DFT results

crystal  symmetry  expt.  method  result
BiTl₃Cl₆  P4₂/m, tetragonal  -  r²SCAN+rVV10  magnetic moment 0.00 μB per atom
Fe₂OF₃  P1̄, triclinic  -  r²SCAN+U  largest atomic moment 3.92 μB; magnetisation 0.17 T; lead of parallel spins over the best other order -116 meV per magnetic atom
Sn₃Ir₂CoY₃  P6̄2m, hexagonal  -  r²SCAN  shear modulus 46 GPa; Young's modulus 123 GPa
CuNaTe  P4̄3m, cubic  -  r²SCAN  magnetic moment 0.00 μB per atom
La₃Ba₅As₆  P1, triclinic  -  r²SCAN  density 5.63 g/cm³; energy above competing phases 38 meV/atom; cohesive energy 4.27 eV/atom; states at Fermi level 0.58 per eV per atom
ScLiS₂  R3̄m, rhombohedral  -  HSE06  theoretical band gap 2.52 eV
Ta₃LiB₆  Amm2, orthorhombic  -  PBE  density 10.34 g/cm³; energy above competing phases 84 meV/atom; cohesive energy 6.92 eV/atom; states at Fermi level 0.52 per eV per atom
VCrFe₂O₆  R3, rhombohedral  -  r²SCAN+U  largest atomic moment 3.89 μB; magnetisation 0.00 T; lead of parallel spins over the best other order -160 meV per magnetic atom
zavaritskite (bismuth oxyfluoride)  -  volume = 14.57 Å³/atom (diffraction)  PBE  volume 15.0 Å³ per atom
Ir₂Ni₄MoW  P4/mmm, tetragonal  -  r²SCAN  formation energy -0.08 eV per atom
Co5Be2B  I4/mmm  -  r²SCAN  volume 8.9 Å³ per atom
ferroelectric rubidium dihydrogen phosphate  -  RbH2PO4 (I-42d): formation enthalpy = -1569.7 kJ/mol (298 K)  r²SCAN  formation energy -1.96 eV per atom
FeSc2O4(OH)  R3m  -  r²SCAN  formation energy -2.74 eV per atom
IrNdSi₃  I4mm, tetragonal  -  r²SCAN  volume 17.7 Å³ per atom
Pb₂Au₃P₂  R3̄m, rhombohedral  -  r²SCAN  density 10.64 g/cm³; states at Fermi level 0.205 per eV per atom
VTa₂O₃  P4/mmm, tetragonal  -  PBE  magnetic moment 0.11 μB per atom